Q: What does PET-OMAD-S (machine-learned potential) give for Ti6InPb [P-6m2] (-2% equibiaxial strain in (11-20))?
A: The average volume per atom is 17.6 Å³ per atom.

Q: What does DFT (LDA) give for ordered Cd0.5Mg0.5Te [P3m1]?
A: The average volume per atom is 32.4 Å³ per atom.

Task: estimate the MACE-MPA-0+D3(BJ) (machine-learned potential) result for Zn2PCl [P3m1].
Answer: average volume per atom 22.3 Å³ per atom

Q: What does DFT-PBE give for theta-Al2O3 (+0.5% equibiaxial strain in (001))?
A: The average volume per atom is 9.7 Å³ per atom.
As measured, unstrained Al2O3 (C2/m) has a volume of 9.37 Å³/atom (diffraction).

Task: estimate the DFT-PBEsol result for HfV3Si8 [Amm2].
Answer: average volume per atom 13.6 Å³ per atom

Task: estimate the PET-OMat-S (machine-learned potential) result for ordered Ga0.5Al0.5As [P3m1] (+1.5% equibiaxial strain in (0001)).
Answer: average volume per atom 24.2 Å³ per atom

Task: estimate the optB88-vdW result for PbBrI [R3m] (+2.4% equibiaxial strain in (0001)).
Answer: average volume per atom 41.1 Å³ per atom

Q: What does PET-OMAD-S (machine-learned potential) give for ordered Hf0.25Zr0.75O2 [Amm2]?
A: The average volume per atom is 11.0 Å³ per atom.

Task: estimate the PET-MAD-S 1.6 (machine-learned potential) result for ordered Si0.5Ge0.5 [Ama2] (+0.8% [100] uniaxial strain).
Answer: average volume per atom 21.5 Å³ per atom

Task: estimate the DFT-PBEsol result for hcp Cu [P63/mmc] (under an applied pressure of 9 GPa).
Answer: average volume per atom 10.8 Å³ per atom
In experiments on Cu (Fm-3m) at ambient pressure, the volume is 11.83 Å³/atom (diffraction).

Task: estimate the GFN1-xTB (tight binding) result for famatinite-type Ga0.75Al0.25As.
Answer: average volume per atom 23.4 Å³ per atom

Task: estimate the rigid-ion Morse (force field) result for GeSi2O6 [C222] (at 6 GPa).
Answer: average volume per atom 14.3 Å³ per atom

Q: What does PET-MAD-S 1.6 (machine-learned potential) give for ordered MgS0.5Se0.5 [P-4m2]?
A: The average volume per atom is 24.5 Å³ per atom.

Task: estimate the SevenNet-l3i5 (machine-learned potential) result for cubic double perovskite Rb2AgSbBr6.
Answer: average volume per atom 36.0 Å³ per atom

Task: estimate the DFT-PBE result for SrPt2As2 [P4/nmm].
Answer: average volume per atom 20.6 Å³ per atom

Task: estimate the SCAN result for ordered In0.5Ga0.5As [Pmn21].
Answer: average volume per atom 25.4 Å³ per atom